Computed values

* Pd2Ni (space group I4/mmm), no spin: DFT-HSE06 calculated Eg 0.00 eV
* 1T-NbSe2, -2.4% [11-20] uniaxial strain: optB88-vdW calculated Eg 0.00 eV [measured: unstrained NbSe2 (P63/mmc): band gap = 0 eV (a metal, no gap)]
* rock salt BaO, applied [001]–[110] shear of +1.5%: GLLB-SC calculated Eg 4.57 eV [measured: unstrained BaO (NaCl structure, Fm-3m): band gap = 3.98 eV (2 K, direct, at X)]
* Hf3V2Se9Te (space group #156): DFT-HSE06 calculated Eg 0.00 eV
* MnRh2In (space group P4/mmm): DFT-HSE06 calculated Eg 0.00 eV
* CsKNaP (space group #164): DFT-HSE06 calculated Eg 1.11 eV
* Nb2MoO8 (space group #35), -1.2% [010] uniaxial strain: DFT-HSE06 calculated Eg 2.68 eV
* SnWSe4 (space group #10): DFT-HSE06 calculated Eg 0.00 eV
* Ba4Zr3Se10 (space group I4/mmm): DFT-PBEsol calculated Eg 0.00 eV
* Se2S (space group #1), (001) biaxial strain, ε∥ = -3.6%, ε⊥ = 0: HSE06+D3 calculated Eg 2.24 eV
* CoPtPd2 (space group #119): WC calculated Eg 0.00 eV
* Ba2ZnO2Cl2 (space group #12): DD-RSH-CAM calculated Eg 6.99 eV
* K4TlInCl6 (space group #12), +0.5% (010) biaxial strain: DFT-HSE06 calculated Eg 4.28 eV
* Rb4CdAs2 (space group #166): DFT-HSE06 calculated Eg 1.06 eV
* V2TiReS8 (space group #25), Pmm2 ordering, 0% unlike pairs: HSE06+D3(BJ) calculated Eg 0.00 eV
* Cs3Tl2GaO6 (space group C2/m), +1.5% biaxial strain in the (010) plane: revPBE0 calculated Eg 3.07 eV
* Ag2SnCl6 (space group #148): HSE06+D3(BJ) calculated Eg 3.44 eV
* hexagonal CdSe: HSE06+D3(BJ) calculated Eg 1.67 eV [measured: band gap = 1.7 eV (hexagonal)]
* LiSbS2 (space group #62), at a pressure of 3 GPa: DFT-HSE06 calculated Eg 2.44 eV
* La4Pt2Pd2As3P (space group Cm), Cm order: DFT-PBEsol calculated Eg 0.00 eV
* CsCdCl2Br (space group P4/mmm): DFT (LDA) calculated Eg 1.09 eV
* Ca4Ni4Al (space group #12), +1.5% (010) biaxial strain: HISS calculated Eg 0.00 eV
* CdTa2O6 (space group #136), in the unit cell of ZnTa2O6: DFT (LDA) calculated Eg 2.99 eV
* GdLiS2 (space group R-3m), on the lattice of GdInS2: DFT-HSE06 calculated Eg 2.78 eV